compound	symmetry	system	functional	vacuum work function [eV]	lab value
alpha-elemental iron (111) surface	-	7.4 Å film	DFT-PBEsol	3.95	work function = 4.81 eV ((111) face)
TiTaSi4 (110) surface	F222	8.3 Å film	DFT (LDA)	4.18	-